Calculated properties

According to DFT (r2SCAN), tetragonal NiCr<sub>2</sub>O<sub>6</sub> [P4<sub>2</sub>/mnm] has an enthalpy of formation of -1.72 eV atom⁻¹.
At the DFT (r2SCAN) level, cubic indium(I) iodide [Fm-3m] shows a volume of 42.4 Å³/atom. When InI (Cmcm) is measured, the volume is 37.20 Å³/atom (diffraction).
At the r2SCAN+U+rVV10 level, orthorhombic tungsten(III) chloride [Immm] shows an enthalpy of formation of -0.99 eV atom⁻¹.
According to DD-r2SCANH with spin-orbit coupling, orthorhombic Bi<sub>2</sub>GeO<sub>5</sub> [Cmc2<sub>1</sub>] has a computed band gap of 4.19 eV. In the lab, Bi2GeO5 (orthorhombic, Cmc21) shows an optical gap of 3.35 eV (powder, nanostructure, from absorption edge near 370 nm, nanosheet microflowers, UV-vis diffuse reflectance).
At the DFT (r2SCAN) level, Cu3Sn [Pm-3m] shows a magnetic moment of 0.00 μ_B/atom.
According to DFT (r2SCAN), tetragonal CsLiCdSe<sub>2</sub> [I-4m2] has a ρ of 4.73 g cm⁻³, an E<sub>compound</sub> − E<sub>competing</sub> phases of -39 meV/atom and a cohesive energy per atom of 2.93 eV atom⁻¹.
At the DFT (r2SCAN) level, tetragonal ThU<sub>2</sub>Sb<sub>2</sub>N<sub>3</sub> [P4/nmm] (remark: the magnetic order is undecided) shows a maximum atomic magnetic moment μ<sub>max</sub> of 1.45 μB, a magnetisation μ<sub>0M</sub> of 0.20 T, an unsigned degree of spin polarisation at E<sub>F</sub> of 92 % and an E(lowest non-FM order) − E(FM) of 0.0 meV per magnetic atom.
At the r2SCAN+rVV10 level, MgSe [P63/mmc] shows a magnetic moment of 0.00 μ_B/atom.
According to r2SCAN+U, orthorhombic iron chromite [Cmcm] has an enthalpy of formation of -2.05 eV atom⁻¹. Experimentally, FeCr2O4 (chromite, Fd-3m) has a formation enthalpy of -1444.7 kJ/mol (298 K).
At the DFT (PBE) level, monoclinic CsGaSe<sub>2</sub> [C2/c] shows an enthalpy of formation of -1.00 eV atom⁻¹.
According to DFT (PBE), monoclinic TlAg<sub>5</sub>Te<sub>3</sub> [P2<sub>1</sub>/m] has a volume of 25.4 Å³/atom.
At the DFT (r2SCAN) level, (H3O)Cs2HSeO4(SeO4)·H2O [P1] shows a magnetic moment of 0.00 μ_B/atom.
According to r2SCAN+U, orthorhombic MnFeGeO<sub>4</sub> [Cmc2<sub>1</sub>] has an enthalpy of formation of -1.84 eV atom⁻¹.
At the DFT (r2SCAN) level, full-Heusler Mn<sub>2</sub>TiAl shows a magnetic moment of 0.82 μ_B/atom.
At the DFT (r2SCAN) level, cubic WOs<sub>2</sub>Be [Fm-3m] shows an enthalpy of formation of -0.10 eV atom⁻¹.
According to DFT (PBEsol), hexagonal KBaAs [P6<sub>3</sub>/mmc] has a band gap temperature coefficient near 300 K at fixed lattice of 0.102 meV/K, an electronic dielectric constant calculated with PBEsol of 8.5, a total (electronic + ionic) dielectric constant calculated with PBEsol of 25.4 and an average polar phonon energy (PBEsol) of 17 meV.
At the DFT (r2SCAN) level, quartz-type boron arsenate [P3<sub>1</sub>21] shows a K<sub>0</sub> of 87 GPa. Experiment gives BAsO4 (I-4) a bulk modulus of 49 GPa (powder, high-pressure X-ray diffraction).
At the r2SCAN, harmonic level, tetragonal LiLuO<sub>2</sub> [I4<sub>1</sub>/amd] (element: Li) shows a min ω<sub>opt</sub>(Γ) (r2SCAN, < 0 if imaginary) of 121 cm^-1, a r2SCAN maximum zone-center phonon frequency without the nonanalytic correction of 526 cm^-1, an ω<sub>min</sub> at cell-doubling q-points (r2SCAN, negative if imaginary) of 65 cm^-1, a r²SCAN minimum phonon frequency (negative if imaginary, otherwise set to 0) of 0 cm^-1, a highest lattice vibrational frequency from the r2SCAN meta-GGA of 695 cm^-1 and a first moment of the normalized r2SCAN phonon density of states of 299 cm^-1.
At the DFT (PBE) level, cubic Ar<sub>2</sub>NaSbF<sub>6</sub> [Fm-3m] shows an enthalpy of formation of -1.94 eV atom⁻¹.
At the DFT (r2SCAN) level, CsFeOS [Ima2] shows a volume of 23.1 Å³/atom.
According to DFT (r2SCAN), hexagonal Nb<sub>3</sub>S<sub>7</sub> [P-6] has a computed band gap of 0.00 eV.
At the r2SCAN+U level, monoclinic nickel oxyhydroxide [P2<sub>1</sub>/m] shows a volume of 8.6 Å³/atom.
According to diffusion Monte Carlo on cohesion (with LDA's fixed nodes), α-selenium dioxide has a DMC cohesive energy of 3.30 eV atom⁻¹.
According to DFT (r2SCAN), triclinic Na<sub>3</sub>Fe<sub>4</sub>O<sub>8</sub> [P1] has a ρ of 3.25 g cm⁻³, an E<sub>compound</sub> − E<sub>competing</sub> phases of 53 meV/atom and a cohesive energy per atom of 4.65 eV atom⁻¹.